Calculated properties

orthorhombic Si$_{2}$P$_{2}$O in Cmc2$_{1}$, no. 36 by WC → directional harmonic mean hole mass ⟨1/m$_{h}$*⟩⁻¹ 0.691 m0
CaO, uniaxially strained by -1.6% along [111] by GLLB-SC → directional harmonic mean hole mass ⟨1/m$_{h}$*⟩⁻¹ 1.232 m0
tetragonal AlBP$_{2}$ in P$\bar{4}$m2, no. 115, pressurized to 10 GPa by PBE+D3(BJ) → directional harmonic mean hole mass ⟨1/m$_{h}$*⟩⁻¹ 0.317 m0
CaCN2 in R-3m by GGA-PBEsol → directional harmonic mean hole mass ⟨1/m$_{h}$*⟩⁻¹ 0.821 m0
rhombohedral AlBNAs in R3m, no. 160 by DFT-LDA (remark: doubtful: the gap is so narrow that the bands may be inverted) → directional harmonic mean hole mass ⟨1/m$_{h}$*⟩⁻¹ 0.315 m0
orthorhombic BN in Fmm2, no. 42 by DFT-LDA → directional harmonic mean hole mass ⟨1/m$_{h}$*⟩⁻¹ 0.894 m0
trigonal AgScSe$_{2}$ in P$\bar{3}$m1, no. 164, under biaxial strain of +1.5% in the (0001) plane, other dimensions fixed by GLLB-SC → directional harmonic mean hole mass ⟨1/m$_{h}$*⟩⁻¹ 0.313 m0
tetragonal LiBGeSe$_{4}$ in I$\bar{4}$, no. 82 by r2SCAN+D3(BJ) → directional harmonic mean hole mass ⟨1/m$_{h}$*⟩⁻¹ 0.619 m0
tetragonal AlScN$_{2}$ in P$\bar{4}$m2, no. 115 by GGA-PBE → directional harmonic mean hole mass ⟨1/m$_{h}$*⟩⁻¹ 1.886 m0
ZnSe by GGA-PBEsol → directional harmonic mean hole mass ⟨1/m$_{h}$*⟩⁻¹ 0.216 m0, arithmetic mean of the Voigt and Reuss shear moduli 28.79 GPa, Young's modulus E in the Hill approximation 75.28 GPa, elastic tensor component C$_{11}$ 89.03 GPa, elastic tensor component C$_{12}$ 53.14 GPa; vs lab value: hole mass 0.6 m_e (density-of-states), shear modulus 29 GPa (polycrystal, 298 K), Young's modulus 70.3 GPa (polycrystal, CVD), C11 90 GPa (cubic), C12 50.6 GPa (295 K, ultrasonic pulse echo)
tetragonal B$_{2}$AlN$_{3}$ in I$\bar{4}$m2, no. 119 by DFT-LDA (remark: doubtful) → directional harmonic mean hole mass ⟨1/m$_{h}$*⟩⁻¹ 0.802 m0
trigonal Ga$_{2}$BP$_{3}$ in P3m1, no. 156 by GGA-PBEsol → directional harmonic mean hole mass ⟨1/m$_{h}$*⟩⁻¹ 0.240 m0, arithmetic mean of the Voigt and Reuss shear moduli 65.28 GPa, Young's modulus E in the Hill approximation 160.9 GPa, elastic tensor component C$_{11}$ 183.1 GPa, elastic tensor component C$_{12}$ 54.27 GPa
2H-SiC, sheared by +2.25% between the [0001] and [11$\bar{2}$0] axes by GGA-PBEsol → directional harmonic mean hole mass ⟨1/m$_{h}$*⟩⁻¹ 0.683 m0, E(ε) − E(0) 2.446 meV atom⁻¹, τ 3.385 GPa; vs lab value: unstrained SiC (phase not stated): hole mass 1 m_e (mean value)
tetragonal NaCsS in P4/nmm, no. 129, pressurized to 1 GPa by GGA-PBEsol → directional harmonic mean hole mass ⟨1/m$_{h}$*⟩⁻¹ 1.211 m0
α-quartz SiO$_{2}$, under biaxial strain of +2% in the (0001) plane, other dimensions fixed by GGA-PBEsol (remark: doubtful) → directional harmonic mean hole mass ⟨1/m$_{h}$*⟩⁻¹ 3.494 m0
defect chalcopyrite Ga$_{2}$ZnS$_{4}$ in I$\bar{4}$, no. 82, with the lattice vectors of CdGa$_{2}$S$_{4}$ by BLYP+D3(BJ) → directional harmonic mean hole mass ⟨1/m$_{h}$*⟩⁻¹ 0.509 m0
CsYTe2 in R-3m by GGA-PBEsol → directional harmonic mean hole mass ⟨1/m$_{h}$*⟩⁻¹ 0.322 m0, arithmetic mean of the Voigt and Reuss shear moduli 17.29 GPa, Young's modulus E in the Hill approximation 43.43 GPa, elastic tensor component C$_{11}$ 51.32 GPa, elastic tensor component C$_{12}$ 14.67 GPa
Ca2PBr in R-3m by WC → directional harmonic mean hole mass ⟨1/m$_{h}$*⟩⁻¹ 0.669 m0
rhombohedral AgNO$_{3}$ in R$\bar{3}$c, no. 167 by PBE+D3 → directional harmonic mean hole mass ⟨1/m$_{h}$*⟩⁻¹ 2.217 m0
cubic SrH$_{2}$ in Fm$\bar{3}$m, no. 225 by GGA-PBEsol → directional harmonic mean hole mass ⟨1/m$_{h}$*⟩⁻¹ 0.308 m0, arithmetic mean of the Voigt and Reuss shear moduli 25.59 GPa, Young's modulus E in the Hill approximation 62.71 GPa, elastic tensor component C$_{11}$ 72.09 GPa, elastic tensor component C$_{12}$ 21.05 GPa
tetragonal Al$_{2}$InP$_{2}$As in I$\bar{4}$m2, no. 119 by GGA-PBE → directional harmonic mean hole mass ⟨1/m$_{h}$*⟩⁻¹ 0.250 m0
fluorite-type SrF$_{2}$, under biaxial strain of +0.75% in the (110) plane by WC (remark: doubtful) → directional harmonic mean hole mass ⟨1/m$_{h}$*⟩⁻¹ 2.143 m0
InP, pressurized to 6 GPa by DFT-LDA → directional harmonic mean hole mass ⟨1/m$_{h}$*⟩⁻¹ 0.154 m0; vs lab value: InP (F-43m) at ambient pressure: hole mass 0.64 m_e (weighted average)
rock-salt BaS in Fm-3m by revTPSS → directional harmonic mean hole mass ⟨1/m$_{h}$*⟩⁻¹ 0.600 m0